{"compound": "ZrVMo2", "space_group": "#10", "method": "GGA-PBEsol", "average volume per atom [Å3/atom]": 16}
{"compound": "Sc2InN3", "space_group": "#139", "method": "GLLB-SC", "calculated minimum vertical band gap [eV]": 2.064}
{"compound": "GaAl3As4", "space_group": "Amm2", "system": "-1.5% uniaxial strain along [100]", "method": "r2SCAN+D3(BJ)-ATM", "strain energy [meV atom⁻¹]": 1.986, "axial stress under uniaxial loading (tensile positive) [GPa]": -1.881}
{"compound": "TiAl12", "space_group": "Im-3", "method": "GGA-PBEsol", "remark": "without LO-TO splitting", "maximum zone-center phonon frequency (no LO-TO splitting) [cm-1]": 323}
{"compound": "CaF2", "space_group": "#225", "method": "GGA-PBE", "lattice parameter a [Å]": 5.516, "volumetric mass density [g/cm³]": 3.090, "avg. NN distance rNN [Å]": 2.388, "shortest center-to-vertex distance in the Ca coordination polyhedron [Å]": 2.388, "distance from calcium to the furthest atom in its first coordination sphere [Å]": 2.388, "observed": "a = 5.45 Å, density 3.18 g/cm³ (natural)"}
{"compound": "Au2Pb", "space_group": "#227", "method": "r²SCAN", "Poisson's ratio from the Hill-averaged bulk and shear moduli": 0.399, "polycrystalline P-wave velocity [km/s]": 2.845, "vt (polycrystal) [km/s]": 1.169, "Debye temperature from elastic constants [K]": 141.1, "observed": "Au2Pb (low-temperature primitive orthorhombic, Pbcn): Debye temperature 133 K (calorimetric, low-temperature heat capacity)"}
{"compound": "NiO", "space_group": "#166", "system": "ε_biax = -1.2% in the (11-20) plane", "method": "rigid-ion Morse (force field)", "strain energy [meV atom⁻¹]": 3.282, "direction-averaged in-plane stress σip (positive for tension) [GPa]": -4.850}
{"compound": "IrCoAl2", "space_group": "#123", "method": "SCAN", "net magnetization [μ_B/atom]": 0.1}
{"compound": "Ag3Au3Sn2", "space_group": "#6", "method": "SCAN", "remark": "doubtful: it includes the strain energy of another functional's geometry", "formation energy from the elements [eV atom⁻¹]": 0.0}
{"compound": "MgSn2ZnO4", "space_group": "#129", "method": "r2SCAN+D3(BJ)", "formation energy from the elements [eV atom⁻¹]": -1.6}
{"compound": "InNbC2", "space_group": "#186", "system": "ε_biax = +2.4% in the (11-20) plane", "method": "HSE06@PBE", "remark": "doubtful: the step to a band edge, which was taken from another method's bands, may not hold here", "calculated VBM–CBM gap [eV]": 1.1}
{"compound": "hawleyite (CdS)", "system": "ε_biax = -1.5% in the (111) plane", "method": "GGA-PBE", "remark": "doubtful", "ε∞ (isotropic average)": 6.343, "direction-averaged n(0)": 2.519, "observed": "unstrained CdS (hawleyite, F-43m): refractive index 2.5 (at 589 nm); unstrained CdS (zincblende, F-43m): electronic permittivity 5.27"}
{"compound": "Mg2CdZnO4", "space_group": "P4mm", "method": "r2SCAN+rVV10", "calculated VBM–CBM gap [eV]": 1.2}
{"compound": "GaAlAs2", "space_group": "#156", "method": "LAK", "average volume per atom [Å3/atom]": 24}
{"compound": "Zr4HfSe10", "space_group": "#71", "method": "r²SCAN", "volumetric mass density [g/cm³]": 6.231, "avg. NN distance rNN [Å]": 2.835, "lattice parameter a [Å]": 4.657, "b [Å]": 6.570, "c lattice constant [Å]": 23.22, "mean distance between the selenium site and the 4 closest atoms [Å]": 2.847}
{"compound": "ScGaO3", "space_group": "#8", "method": "GGA-PBEsol", "static k value": 18}